Calculated properties

## Fe5Mn3 in I4/mmm
MACE-MPA-0 (machine-learned potential) results
single-crystal elastic constant C44: 144.2 GPa
Poisson's ratio (Voigt–Reuss–Hill average): 0.190
longitudinal acoustic velocity (polycrystalline average): 5.147 km s⁻¹
polycrystalline shear wave velocity: 3.185 km s⁻¹
θD from the mean sound velocity: 467.9 K

## cubic perovskite AgTaO3, at the lattice parameters of KTaO3
DFT (r2SCAN) results
single-crystal elastic constant C44: 69.18 GPa
Poisson's ratio (Voigt–Reuss–Hill average): 0.293
longitudinal acoustic velocity (polycrystalline average): 6.149 km s⁻¹
polycrystalline shear wave velocity: 3.327 km s⁻¹
θD from the mean sound velocity: 473.7 K

## Au2CdSiTe4 in I-42m
DFT (PBEsol) results
single-crystal elastic constant C44: 23.70 GPa
Poisson's ratio (Voigt–Reuss–Hill average): 0.364
longitudinal acoustic velocity (polycrystalline average): 3.265 km s⁻¹
polycrystalline shear wave velocity: 1.508 km s⁻¹
θD from the mean sound velocity: 162.5 K

## SrMnAs in P4/nmm, under an applied pressure of 4.5 GPa
PET-OMat-S (machine-learned potential) results
single-crystal elastic constant C44: 41.79 GPa
Poisson's ratio (Voigt–Reuss–Hill average): 0.250
longitudinal acoustic velocity (polycrystalline average): 4.372 km s⁻¹
polycrystalline shear wave velocity: 2.522 km s⁻¹
θD from the mean sound velocity: 303.1 K

## Mn2Al in I4/mmm
MACE-MPA-0 (machine-learned potential) results
single-crystal elastic constant C44: 125.5 GPa
Poisson's ratio (Voigt–Reuss–Hill average): 0.263
longitudinal acoustic velocity (polycrystalline average): 6.372 km s⁻¹
polycrystalline shear wave velocity: 3.616 km s⁻¹
θD from the mean sound velocity: 527.7 K

## TiZrCN in P4/mmm
PET-OMAD-S (machine-learned potential) results
single-crystal elastic constant C44: 128.1 GPa
Poisson's ratio (Voigt–Reuss–Hill average): 0.223
longitudinal acoustic velocity (polycrystalline average): 8.465 km s⁻¹
polycrystalline shear wave velocity: 5.057 km s⁻¹
θD from the mean sound velocity: 749.7 K
experimental value: TiZrCN (alloy, Fm-3m): Poisson's ratio = 0.21 (sound velocity)

## Y4CGa2 in I4/mmm
DFT (r2SCAN) results
single-crystal elastic constant C44: 17.71 GPa
Poisson's ratio (Voigt–Reuss–Hill average): 0.300
longitudinal acoustic velocity (polycrystalline average): 4.728 km s⁻¹
polycrystalline shear wave velocity: 2.526 km s⁻¹
θD from the mean sound velocity: 290.9 K

## WCu2Zn in P4/mmm
PET-OMat-S (machine-learned potential) results
single-crystal elastic constant C44: 109.0 GPa
Poisson's ratio (Voigt–Reuss–Hill average): 0.310
longitudinal acoustic velocity (polycrystalline average): 4.576 km s⁻¹
polycrystalline shear wave velocity: 2.402 km s⁻¹
θD from the mean sound velocity: 336.4 K

## UCuGa in P-62m
DFT (r2SCAN) results
remark: doubtful
single-crystal elastic constant C44: 44.42 GPa
Poisson's ratio (Voigt–Reuss–Hill average): 0.313
longitudinal acoustic velocity (polycrystalline average): 3.526 km s⁻¹
polycrystalline shear wave velocity: 1.841 km s⁻¹
θD from the mean sound velocity: 232.2 K

## Eu in P6_3/mmc
SevenNet-l3i5 (machine-learned potential) results
single-crystal elastic constant C44: 6.38 GPa
Poisson's ratio (Voigt–Reuss–Hill average): 0.321
longitudinal acoustic velocity (polycrystalline average): 2.027 km s⁻¹
polycrystalline shear wave velocity: 1.041 km s⁻¹
θD from the mean sound velocity: 98.80 K
experimental value: Eu (Im-3m): longitudinal speed of sound = 1.931 km/s (293 K), transverse speed of sound = 1.237 km/s (293 K); Eu (bcc, Im-3m): Poisson's ratio = 0.167, Debye temperature = 127 K (0 K)

## Cs3Rb2CuSbAs in R3m
PET-OMat-S (machine-learned potential) results
single-crystal elastic constant C44: 6.24 GPa
Poisson's ratio (Voigt–Reuss–Hill average): 0.260
longitudinal acoustic velocity (polycrystalline average): 2.444 km s⁻¹
polycrystalline shear wave velocity: 1.393 km s⁻¹
θD from the mean sound velocity: 133.5 K

## Y3Co2Zn in P4/mmm
PET-OMat-S (machine-learned potential) results
single-crystal elastic constant C44: 28.09 GPa
Poisson's ratio (Voigt–Reuss–Hill average): 0.320
longitudinal acoustic velocity (polycrystalline average): 4.141 km s⁻¹
polycrystalline shear wave velocity: 2.131 km s⁻¹
θD from the mean sound velocity: 261.1 K

## HfNb3O6 in R-3
PET-OMat-S (machine-learned potential) results
single-crystal elastic constant C44: 75.67 GPa
Poisson's ratio (Voigt–Reuss–Hill average): 0.306
longitudinal acoustic velocity (polycrystalline average): 5.953 km s⁻¹
polycrystalline shear wave velocity: 3.147 km s⁻¹
θD from the mean sound velocity: 430.8 K

## V5Ga4 in I4/mmm
PET-OMat-S (machine-learned potential) results
single-crystal elastic constant C44: 73.29 GPa
Poisson's ratio (Voigt–Reuss–Hill average): 0.329
longitudinal acoustic velocity (polycrystalline average): 5.281 km s⁻¹
polycrystalline shear wave velocity: 2.665 km s⁻¹
θD from the mean sound velocity: 366.4 K

## SnSeHBr in R3m
DFT (LDA) results
single-crystal elastic constant C44: -27.90 GPa

## WTaCo8Al2 in P3m1
EAM (force field) results
single-crystal elastic constant C44: 41.53 GPa
Poisson's ratio (Voigt–Reuss–Hill average): 0.343
longitudinal acoustic velocity (polycrystalline average): 4.967 km s⁻¹
polycrystalline shear wave velocity: 2.429 km s⁻¹
θD from the mean sound velocity: 344.0 K

## Ba2Au4CuGe3 in P-4m2
PET-MAD-S 1.6 (machine-learned potential) results
single-crystal elastic constant C44: 34.42 GPa
Poisson's ratio (Voigt–Reuss–Hill average): 0.326
longitudinal acoustic velocity (polycrystalline average): 3.284 km s⁻¹
polycrystalline shear wave velocity: 1.669 km s⁻¹
θD from the mean sound velocity: 198.2 K

## SiTe3 in P4/mmm
DFT (r2SCAN) results
single-crystal elastic constant C44: 5.88 GPa
Poisson's ratio (Voigt–Reuss–Hill average): 0.346

## Fe3S4 in R-3m, at the lattice parameters of Bi3S4
rVV10 results
single-crystal elastic constant C44: 2.16 GPa
maximum local spin moment: 2.670 μB
experimental value: unstrained Fe3S4 (Fd-3m): ordered moment = 3.25 μB (for Fe, 10 K, neutron powder diffraction)

## LaErLi2Si2 in P-3m1
PET-OMat-S (machine-learned potential) results
single-crystal elastic constant C44: 48.40 GPa
Poisson's ratio (Voigt–Reuss–Hill average): 0.186
longitudinal acoustic velocity (polycrystalline average): 4.982 km s⁻¹
polycrystalline shear wave velocity: 3.094 km s⁻¹
θD from the mean sound velocity: 367.8 K

## LaAgSb in P6_3/mmc
PET-OMat-S (machine-learned potential) results
single-crystal elastic constant C44: 39.23 GPa
Poisson's ratio (Voigt–Reuss–Hill average): 0.271
longitudinal acoustic velocity (polycrystalline average): 3.471 km s⁻¹
polycrystalline shear wave velocity: 1.945 km s⁻¹
θD from the mean sound velocity: 214.0 K

## SrGaAlSe4 in P4/nbm
MACE-MPA-0 (machine-learned potential) results
single-crystal elastic constant C44: 19.27 GPa
Poisson's ratio (Voigt–Reuss–Hill average): 0.248
longitudinal acoustic velocity (polycrystalline average): 3.629 km s⁻¹
polycrystalline shear wave velocity: 2.101 km s⁻¹
θD from the mean sound velocity: 229.1 K

## Hf2Co3NiSi4 in P-4m2
PET-OMat-S (machine-learned potential) results
single-crystal elastic constant C44: 99.01 GPa
Poisson's ratio (Voigt–Reuss–Hill average): 0.289
longitudinal acoustic velocity (polycrystalline average): 5.872 km s⁻¹
polycrystalline shear wave velocity: 3.201 km s⁻¹
θD from the mean sound velocity: 447.5 K

## MnIr4CuCd2 in P4/mmm
PET-OMat-S (machine-learned potential) results
single-crystal elastic constant C44: 65.43 GPa
max. Γ phonon freq. (computed cell): 223.1 cm⁻¹
Poisson's ratio (Voigt–Reuss–Hill average): 0.346
longitudinal acoustic velocity (polycrystalline average): 4.065 km s⁻¹
polycrystalline shear wave velocity: 1.974 km s⁻¹
θD from the mean sound velocity: 265.9 K